[LDA] orthorhombic Mg2 O1 S1 (space group Pmmn, #59), P_{S} defect, 1 of 8 replaced: computed widest gap near the Fermi level = 2.245 eV, computed gap between filled and empty levels = 0.161 eV
[HSE12] monoclinic Ag1 La1 Se3 Sr1 (space group C2/m, #12): computed widest gap near the Fermi level = 2.134 eV, computed gap between filled and empty levels = 2.134 eV
[HSE06] BaO6Cl2 (space group Fdd2), Se substituting for Cl, 1 in 8: computed widest gap near the Fermi level = 4.846 eV, computed gap between filled and empty levels = 2.338 eV, net spin moment of the cell = 1 μB, largest spin moment on one atom = 0.219 μB
[PBEsol] karrooite (MgTi2O5) (space group Cmcm), Sb substituting for Ti, 1 in 12: computed widest gap near the Fermi level = 2.939 eV, computed gap between filled and empty levels = 0.000 eV; vs measured: undoped MgTi2O5 (Cmcm): band gap 3.6 eV (298 K)
[vdW-DF3-opt1] orthorhombic Bi1 Ca4 N1 Se1 (space group Cmcm, #63): computed widest gap near the Fermi level = 0.796 eV, computed gap between filled and empty levels = 0.796 eV
[r²SCAN] CaMgSc4O8 (space group R3m), Cd substituting for Sc (4-fold site), 1 in 16: computed widest gap near the Fermi level = 4.336 eV, computed gap between filled and empty levels = 0.000 eV
[HSE06] trigonal ordered InSe₀.₅S₀.₅ (space group P3̄m1, #164), V_{In}[0] defect (next to 1 In and 3 Se), 32-atom supercell: computed widest gap near the Fermi level = 0.404 eV, computed gap between filled and empty levels = 0.000 eV, net spin moment of the cell = 1 μB, largest spin moment on one atom = 0.207 μB
[rMS-RPBEl] rhombohedral Ba1 Mg2 O8 P2 (space group R3̄, #148): computed widest gap near the Fermi level = 6.278 eV, computed gap between filled and empty levels = 6.278 eV
[HSE06] beta-MgMoO4 (space group C2/m), P substituting for Mg (site 2 of 2), 1 in 4: computed widest gap near the Fermi level = 2.171 eV, computed gap between filled and empty levels = 0.429 eV, net spin moment of the cell = 1 μB, largest spin moment on one atom = 0.230 μB; vs measured: MgMoO4 (C2/m): optical gap 4.97 eV (the energy at which the edge's Urbach tails converge, from 100 to 500 K, by optical absorption, on a single crystal)
[HSE06] orthorhombic Ge2 Si3 Sn1 (space group Pmm2, #25), Sn_{Ge}[0] defect (next to 4 Si), 24-atom supercell: computed widest gap near the Fermi level = 0.534 eV, computed gap between filled and empty levels = 0.534 eV
[r²SCAN] wurtzite-stannite Cu₂ZnSiSe₄, In_{Zn} defect, 1 of 4 replaced: computed widest gap near the Fermi level = 0.473 eV, computed gap between filled and empty levels = 0.000 eV; vs measured: undoped Cu2ZnSiSe4 (wurtz-stannite, Pmn21): band gap 2.2 eV (300 K, indirect)
[mBEEF] tetragonal Ag2 O4 Si1 Zn1 (space group I4̄, #82), Ga_{Si} defect, 1 of 4 replaced: computed widest gap near the Fermi level = 0.945 eV, computed gap between filled and empty levels = 0.000 eV
[HSE06] K2NiF4-type Ba₂SnO₄, Ag_{Sn} defect, 1 of 5 replaced: computed widest gap near the Fermi level = 2.350 eV, computed gap between filled and empty levels = 1.299 eV, net spin moment of the cell = 1 μB, largest spin moment on one atom = 0.352 μB
[PBE0] monoclinic ordered ZnS₀.₅Se₀.₅ (space group Pm, #6), Sb_{S} defect (site 1 of 3), 1 of 6 replaced (remark: doubtful): computed widest gap near the Fermi level = 1.043 eV, net spin moment of the cell = 0.500 μB, largest spin moment on one atom = 0.213 μB
[HSE06] trigonal Ga1 Ge1 O3 (space group P3̄1m, #162), Sn_{Ga} defect, 25% Sn doping: computed widest gap near the Fermi level = 2.587 eV, computed gap between filled and empty levels = 0.000 eV
[evGW0@PBEsol] tetragonal Mg1 O4 Se1 (space group I4̄, #82), S_{Se} defect, 1 of 8 replaced: computed widest gap near the Fermi level = 8.463 eV, computed gap between filled and empty levels = 8.463 eV
[r2SCAN+SOC] orthorhombic S3 Sn1 Zr1 (space group Pnma, #62): computed widest gap near the Fermi level = 1.254 eV, computed gap between filled and empty levels = 1.254 eV; vs measured: band gap 1.16 eV (powder, optical measurement)
[HSE06] HgCr2O4 (space group I41/amd): computed widest gap near the Fermi level = 2.871 eV, computed gap between filled and empty levels = 2.871 eV, largest spin moment on one atom = 2.877 μB; vs measured: HgCr2O4 (Fd-3m): ordered moment 1.74 μB (for Cr, assuming a single magnetic phase, at a low temperature, by neutron diffraction, on a polycrystal)
[PBE0] Cd5ZnS3Se3 (space group P3m1), neutral S-on-Se antisite (site 3 of 3), 36-atom cell (remark: doubtful): computed widest gap near the Fermi level = 2.384 eV
[PBEsol] monoclinic ordered ZnSe₀.₅Te₀.₅ (space group Cm, #8), I_{Se} defect (site 2 of 2), 25% I doping: computed widest gap near the Fermi level = 0.963 eV, computed gap between filled and empty levels = 0.000 eV; vs measured: undoped ZnSe0.5Te0.5 (alloy, F-43m): band gap 2.12 eV
[HISS] trigonal O8 Si3 Ti1 (space group P3, #143), S_{O} defect (site 3 of 4), 1 of 24 replaced: computed widest gap near the Fermi level = 5.123 eV, computed gap between filled and empty levels = 5.123 eV
[HSEsol] monoclinic ordered In₀.₄Al₀.₆As (space group Cm, #8): computed widest gap near the Fermi level = 1.701 eV, computed gap between filled and empty levels = 1.701 eV
[DD-RSH-CAM] monoclinic Ba2 O7 Ta2 (space group C2/m, #12): computed widest gap near the Fermi level = 7.733 eV, computed gap between filled and empty levels = 7.733 eV
[HSE06] RbMnO6I (space group P312): computed widest gap near the Fermi level = 3.537 eV, computed gap between filled and empty levels = 3.537 eV, largest spin moment on one atom = 2.958 μB
[HSE06] Sr2SnO4 (space group P42/ncm): computed widest gap near the Fermi level = 4.609 eV, computed gap between filled and empty levels = 4.609 eV; vs measured: Sr2SnO4 (Cmce): optical gap 4.6 eV (roughly, at an unstated temperature, by optical absorption)
[HISS] MgVO3 (space group Cmcm), Mn substituting for Mg, 1 in 6: computed widest gap near the Fermi level = 5.010 eV, computed gap between filled and empty levels = 5.010 eV, net spin moment of the cell = 11 μB, largest spin moment on one atom = 4.248 μB
[HSE06] rhombohedral Cl6 Cs1 I1 (space group R3̄m, #166), Liᵢ[0] defect, 32-atom supercell (remark: doubtful: a hybrid seldom loses a moment, so this one has probably kept a false state from its start): computed widest gap near the Fermi level = 1.880 eV, computed gap between filled and empty levels = 0.000 eV, net spin moment of the cell = 0.000 μB, largest spin moment on one atom = 0.164 μB
[HSE06] monoclinic Al2 Ca1 Mg2 N4 (space group Cm, #8), V_{Al}[0] defect (site 2 of 2), 27-atom supercell: computed widest gap near the Fermi level = 1.532 eV, computed gap between filled and empty levels = 0.753 eV, net spin moment of the cell = 3 μB, largest spin moment on one atom = 0.619 μB
[HSE06+D3(BJ)] trigonal Hf1 Se8 Ti1 Zr2 (space group P3m1, #156), P_{Se} defect (site 7 of 8), 1 of 32 replaced: computed widest gap near the Fermi level = 0.492 eV, computed gap between filled and empty levels = 0.000 eV
[vdW-DF-C09] rhombohedral O6 Ru1 Sc1 Sr2 (space group R3̄, #148), Liᵢ[0] defect, 30-atom supercell (remark: not the ground state): computed widest gap near the Fermi level = 1.341 eV, computed gap between filled and empty levels = 0.000 eV
[r²SCAN] hexagonal K1 Te1 (space group P6₃/mmc, #194), Sb_{Te} defect, 1 of 16 replaced: computed widest gap near the Fermi level = 0.460 eV, computed gap between filled and empty levels = 0.000 eV
[PBEsol] triclinic As1 In7 P6 (space group P1, #1), Si_{P} defect (site 1 of 3), 1 of 18 replaced: computed widest gap near the Fermi level = 0.361 eV, computed gap between filled and empty levels = 0.000 eV